r²SCAN gives K3Ir2O7 (I4/mmm) a shear elastic modulus of 50 GPa and a modulus of elasticity of 129 GPa.
r²SCAN+rVV10 gives Ga(OH)F2 (P1, #1) a shear elastic modulus of 57 GPa and a modulus of elasticity of 134 GPa.
Experimentally, TiO2 (phase not stated) has a shear modulus of 112 GPa (298 K, isotropic average from single-crystal elastic constants). Experimentally, TiO2 (tetragonal) has a Young's modulus of 283 GPa. GGA-PBE predicts that fluorite titania (Fm-3m, #225) has a shear elastic modulus of 82 GPa and a modulus of elasticity of 223 GPa.
r²SCAN gives Y3Ta2N6 (I4/mmm, #139) a shear elastic modulus of 90 GPa and a modulus of elasticity of 233 GPa.
r²SCAN+rVV10 predicts that AcZn2GeSi (P4/nmm, #129) has a shear elastic modulus of 29 GPa and a modulus of elasticity of 78 GPa.
r²SCAN predicts that Zr3O4S2 (P-3m1, #164) has a shear elastic modulus of 24 GPa and a modulus of elasticity of 60 GPa.
r²SCAN predicts that MgOsSi (Pnma, #62) has a shear elastic modulus of 75 GPa and a modulus of elasticity of 196 GPa.
r²SCAN+rVV10 predicts that CdB2O4 (cadmium metaborate) (C2/c, #15) has a shear elastic modulus of 33 GPa and a modulus of elasticity of 90 GPa.
r²SCAN predicts that CeNbO4 (C2/c) has a shear elastic modulus of 47 GPa and a modulus of elasticity of 125 GPa.
r²SCAN gives Ir2SbAsTe2 (P21, #4) a shear elastic modulus of 92 GPa and a modulus of elasticity of 227 GPa.
r²SCAN gives CeOsB2 (Pnma, #62) a shear elastic modulus of 128 GPa and a modulus of elasticity of 321 GPa.
GGA-PBE predicts that Eu2OsIr3Si4 (P-4m2) has a shear elastic modulus of 93.9 GPa and a modulus of elasticity of 229 GPa.
r²SCAN predicts that WRe2B6 (Cmcm, #63) has a shear elastic modulus of 280 GPa and a modulus of elasticity of 660 GPa.
GGA-PBE predicts that HfTa2V6 (I41/amd, #141) has a shear elastic modulus of 20 GPa and a modulus of elasticity of 57 GPa.
r²SCAN predicts that TiTc2Al (Fm-3m) has a shear elastic modulus of 64 GPa and a modulus of elasticity of 174 GPa.
r²SCAN gives TiFe (Pm-3m, #221) a shear elastic modulus of 117 GPa and a modulus of elasticity of 295 GPa.
r²SCAN gives La3SiCl2 (Immm) (no spin) a shear elastic modulus of 21.8 GPa and a modulus of elasticity of 57.8 GPa.
r²SCAN gives Pt2CoSi (Fmmm, #69) a shear elastic modulus of 81 GPa and a modulus of elasticity of 217 GPa.
r²SCAN+rVV10 predicts that AcOBr (actinium oxybromide) (P4/nmm, #129) has a shear elastic modulus of 34 GPa and a modulus of elasticity of 88 GPa.
r²SCAN predicts that Yb3CdIn2 (P-3m1, #164) has a shear elastic modulus of 20.9 GPa and a modulus of elasticity of 54 GPa.
GGA-PBE gives CeB2 (P6/mmm, #191) a shear elastic modulus of 134 GPa and a modulus of elasticity of 310 GPa.
r²SCAN+U predicts that CoPt2IrO6 (Imma, #74) has a shear elastic modulus of 80 GPa and a modulus of elasticity of 214 GPa.
r²SCAN predicts that Y2NiIr (Amm2, #38) has a shear elastic modulus of 34 GPa and a modulus of elasticity of 91 GPa.
r²SCAN gives NiGe (nickel germanide) (P4/nmm, #129) a shear elastic modulus of 52 GPa and a modulus of elasticity of 139 GPa.
GGA-PBE predicts that L21 SmAu2In has a shear elastic modulus of 20.6 GPa and a modulus of elasticity of 57 GPa.
r²SCAN gives CoAu2Ga6 (I4/mmm) a shear elastic modulus of 28 GPa and a modulus of elasticity of 77 GPa.
r²SCAN predicts that UMo2B6 (Immm, #71) has a shear elastic modulus of 183 GPa and a modulus of elasticity of 441 GPa.
As measured, Ni2Al3 (P-3m1) has a Young's modulus of 229 GPa (nanoindentation). r²SCAN gives delta-Ni2Al3 (P-3m1) a shear elastic modulus of 100 GPa and a modulus of elasticity of 245 GPa.
GGA-PBE gives Ta3Co7B2 (R-3m) a shear elastic modulus of 115.8 GPa and a modulus of elasticity of 303 GPa.
r²SCAN gives Zr2HgC (P63/mmc, #194) a shear elastic modulus of 62 GPa and a modulus of elasticity of 159 GPa.
r²SCAN predicts that V2Re3Ru2Al3 (P4/mmm, #123) has a shear elastic modulus of 132 GPa and a modulus of elasticity of 337 GPa.
r²SCAN gives Y2InGe2 (P4/mbm, #127) a shear elastic modulus of 34 GPa and a modulus of elasticity of 88 GPa.